Computed values

| Compound | Space group | System | Method | Remark | Result | observed |
|---|---|---|---|---|---|---|
| Y2Ti2O3S3 | P-4m2 | - | LDA | - | DOS near EF (about ±0.2 eV) 0.630 states/eV per atom; maximum atom-resolved spin moment 0.000 μB | - |
| Zr3Ni2Si3 | Cmcm | - | PBE | - | magnetic moment per atom 0.00 Bohr magnetons per atom | - |
| TaNbBi2O10 | Pm | - | r2SCAN | - | atomic volume 15.0 Å³ per atom | - |
| TaVP2 | P4/mmm | - | PBEsol | not the ground state | magnetic moment per atom 0.21 Bohr magnetons per atom | - |
| YSi (yttrium monosilicide) | Fm-3m | - | PBE | - | DOS near EF (about ±0.2 eV) 0.892 states/eV per atom; average vF 5.367 10⁵ m/s; structural energy difference relative to the Cmcm form 387.4 meV per atom | - |
| ordered Ge0.125Si0.875 | R3m | -1.5% biaxial strain in the (0001) plane | LDA | doubtful | energy difference ΔE with respect to the unstrained lattice 6.269 meV per atom | - |
| ZrTiSnS6 | - | sheet | r2SCAN+rVV10 | - | IP 6.76 eV | - |
| Co2NiIn | I4/mmm | - | r2SCAN | - | DOS near EF (about ±0.2 eV) 0.730 states/eV per atom; average vF 3.681 10⁵ m/s; spin polarisation near the Fermi level -55.16 %; maximum atom-resolved spin moment 1.860 μB | - |
| gamma-TaNO | - | +1.6% biaxial strain in the (001) plane, other dimensions held | PBEsol | - | energy difference ΔE with respect to the unstrained lattice 11.37 meV per atom; half-trace of the in-plane stress tensor (compression negative) 8.500 GPa | - |
| Mg2Zn2SSe3 | P3m1 | +0.5% biaxial strain in the (0001) plane | PBE0@PBE | - | calculated energy band gap 3.64 eV | - |
| hexagonal GST-147 | P-3m1 | -2.4% biaxial strain in the (0001) plane | PBE | - | calculated energy band gap 0.22 eV | GeSb4Te7 (amorphous): optical gap = 0.5 eV (film, optical transmission) |
| w-BN | P63mc | +0.75% biaxial strain in the (0001) plane | PBE | without LO-TO splitting | highest-frequency Γ mode without LO–TO splitting 1102 cm-1 | unstrained BN (hexagonal, P63/mmc): highest zone-centre phonon = 1370 cm⁻¹ (Lorentz oscillator parameters from literature infrared data) |
| SnSi2 | I-4m2 | -2.25% biaxial strain in the (001) plane | GW (G₀W₀@PBE) | doubtful: the step to a band edge, which was taken from another method's bands, may not hold here | calculated energy band gap 0.60 eV | - |
| Ba2TiNbO6 | P-3m1 | - | PBEsol | doubtful | electronic density of states at the Fermi level N(EF) 0.081 states/eV per atom | - |
| Ge2P2Te | - | sheet, -1.2% biaxial strain in its plane | LDA | - | DOS near EF (about ±0.2 eV) 0.352 states/eV per atom; energy difference ΔE with respect to the unstrained lattice 3.409 meV per atom; avg. in-plane σ2D (tension > 0) -2.174 N/m | - |
| ordered Ga0.25Al0.75Sb | P-4m2 | - | PET-MAD-S 1.6 (machine-learned potential) | - | atomic volume 29.4 Å³ per atom | - |
| BaCu2PAs | P4mm | - | r2SCAN | - | atomic volume 23.8 Å³ per atom | - |
| WGeSi | Cmcm | - | LAK | - | atomic volume 14.4 Å³ per atom | - |
| CaAgGe | P-62m | - | SevenNet-l3i5 (machine-learned potential) | - | atomic volume 22.0 Å³ per atom | - |
| β-cristobalite silica | Fd-3m | - | WC | - | atomic volume 17.0 Å³ per atom | volume = 15.04 Å³/atom (diffraction) |
| ThHf2O6 | C2/m | - | PBEsol | - | calculated energy band gap 5.00 eV | - |
| Pd3Bi2AlI2 | I-4m2 | at 3 GPa | PBE+D3(BJ) | - | length of lattice vector a 3.691 Å; c lattice constant 27.30 Å; volumetric mass density 9.092 g/cm3; mean nearest-neighbour distance 2.802 Å; shortest I–neighbor distance in the first coordination shell 3.079 Å; distance from iodine to the furthest atom in its first coordination sphere 3.079 Å | - |
| Li2NbOsO6 | R3 | +2.4% biaxial strain in the (0001) plane, other dimensions held | PBE+rVV10L | - | DOS near EF (about ±0.2 eV) 0.553 states/eV per atom | - |
| ordered MoS1.25Se0.75 | Pm | +0.8% biaxial strain in the (001) plane | PBE+D3(BJ) | - | hole effective mass (harmonic mean over directions) 0.766 m₀; energy difference ΔE with respect to the unstrained lattice 1.653 meV per atom; half-trace of the in-plane stress tensor (compression negative) 1.986 GPa | - |